Calculated properties

At the PBE level, arsenic incorporated on the selenium sublattice (AsSe) in BaMgSe$_{2}$ in R-3m, No. 166 (1-in-14 replacement) shows an a-axis lattice constant of 4.337 Å, a cell length c of 20.97 Å, a mean dopant–neighbour distance over the 3 closest atoms of 2.860 Å and a change in average atomic volume of 0.255 %.

According to PBEsol, niobium incorporated on the chromium sublattice (NbCr) in MgCrO$_{4}$ in Cmcm, No. 63 (doped with 16.7% niobium) has an a-axis lattice constant of 5.523 Å, a lattice constant b of 8.396 Å, a cell length c of 6.371 Å, a mean dopant–neighbour distance over the 4 closest atoms of 1.841 Å and a change in average atomic volume of 1.840 %.

According to PBEsol, Ti$_{2}$AlCu in P4/mmm, No. 123 has an a-axis lattice constant of 2.792 Å and a cell length c of 7.554 Å.

According to r²SCAN, zinc incorporated on the aluminum sublattice (ZnAl) in GaAlPAs in Pmm2, No. 25 (doped with 25% zinc) has an a-axis lattice constant of 3.918 Å, a lattice constant b of 3.931 Å, a cell length c of 5.570 Å, a mean dopant–neighbour distance over the 4 closest atoms of 2.392 Å and a change in average atomic volume of -0.491 %.

According to r²SCAN, selenium incorporated on the nitrogen sublattice (SeN) in zinc-blende GaN in F-43m, No. 216 (1-in-16 replacement) has an a-axis lattice constant of 4.581 Å, a mean dopant–neighbour distance over the 4 closest atoms of 2.367 Å and a change in average atomic volume of 5.620 %.

According to PBEsol, cadmium incorporated on the gallium sublattice (CdGa) (3-fold site) in Ga$_{2}$CS in R3m, No. 160 (1-in-14 replacement) (remark: doubtful) has an a-axis lattice constant of 3.495 Å, a cell length c of 18.40 Å, a mean dopant–neighbour distance over the 3 closest atoms of 2.248 Å and a change in average atomic volume of 2.271 %.

According to PBE+D3(BJ), beta-InSe in P6$_{3}$/mmc, No. 194 (with +1.5% equibiaxial strain applied parallel to (0001)) has an a-axis lattice constant of 4.088 Å and a cell length c of 16.56 Å. When unstrained InSe (P63/mmc) is measured, a = 4, c = 16.62 Å (powder, X-ray diffraction).

At the PBEsol level, W substituting for Nb in A15 Nb3Al in Pm-3n (1 in 24) shows an a-axis lattice constant of 5.132 Å, a mean dopant–neighbour distance over the 14 closest atoms of 2.955 Å and a change in average atomic volume of -0.443 %.